Simulation summary

Crystal & Space group & System & Theory & Calculated band gap [eV] & expt. \\
\hline
W2Mo3N5 & P-6m2 & - & r2SCAN meta-GGA & 0.00 & - \\
NaBiS2 & Pmmn & - & B3LYP & 2.15 & NaBiS2 (alloy, Fm-3m): band gap 1.4 eV (nanostructure, optical absorption) \\
Sn2Ge3Se5 & R-3m & - & r2SCAN+rVV10 & 0.00 & Sn0.40Ge0.60Se (Pnma): band gap 1.05 eV (nanostructure, diffuse reflectance) \\
trigonal zirconium titanium arsenide (Zr₃TiAs₄) & P3m1, trigonal & at 2.5 gigapascals & HSE06 hybrid DFT & 0.00 & - \\
Mn4HgGaC2 & P-6m2 & spins alternating (11-20) planes & AM05 & 0.00 & - \\
scheelite lutetium vanadate & - & uniaxially strained by +3% along [110] & DSH & 5.07 & unstrained LuVO4 (I41/amd): band gap 3.8 eV (single crystal) \\
monoclinic K₂Pt₄SeS₅ & Cm, monoclinic & - & r2SCANh & 1.94 & - \\
cubic V-Co compound VCo & Pm3̄m, cubic & uniaxially strained by -1.5% along [111] & HSE03 & 0.00 & - \\
tetragonal barium palladium antimonide (BaPd₂Sb₂) & I4/mmm, tetragonal & - & MS-B86bl & 0.00 & - \\
hexagonal barium platinum iridium antimonide (Ba₂PtIrSb₂) & P6̄m2, hexagonal & - & HSE06 hybrid DFT & 0.00 & - \\
MgFeIr & Imma & spins up-up-down-down & DFT (PBEsol) & 0.00 & - \\
VWSiC3 & P3m1 & - & HSE06 hybrid DFT & 0.00 & - \\
rhombohedral MgBe₄SSe₄ & R3m, rhombohedral & biaxial ε∥ = +2%, (101̄0) plane & GW (G0W0 from r2SCAN) & 3.28 & - \\
BaAl4 & I4/mmm & - & PBEsol+D3 & 0.00 & - \\
orthorhombic Zr-V-Ir compound Zr₃V₃Ir₂ & Pmm2, orthorhombic & - & MS-PBEl & 0.00 & - \\
monoclinic C₇H₆N₂ & P2₁, monoclinic & at 0.5 gigapascals & HSE06+D3 & 4.33 & - \\
cubic perovskite rubidium trichloromanganate & - & - & HSE06 hybrid DFT & 5.47 & - \\
rhombohedral Ge₆HfSe₈ & R3̄, rhombohedral & - & B3LYP & 2.10 & - \\
UAuSb2 & P4/nmm & +3% biaxial strain in the (001) plane & HSE06 hybrid DFT & 0.00 & - \\
Sn3Mo2SSe9 & P3m1 & - & r2SCAN+rVV10 & 0.00 & - \\
CsRbCa2As2 & P4mm & - & LDA (VWN) & 1.05 & - \\
β-Ga2Se3 & Cc & +1.8% shear strain between [100] and [010] & HSE06 hybrid DFT & 2.12 & unstrained Ga2Se3 (β, Cc): band gap 2.04 eV (77 K, indirect, electroabsorption) \\
tetragonal UAsTe & P4/nmm, tetragonal & - & HSE06 hybrid DFT & 0.00 & UAsTe (UGeTe type, I4/mmm): band gap 0 eV (metallic, no gap) \\
Ti2VSSe5 & P3m1 & +1.5% shear strain between [11-20] and [1-100] & HSE06+D3(BJ) & 0.00 & - \\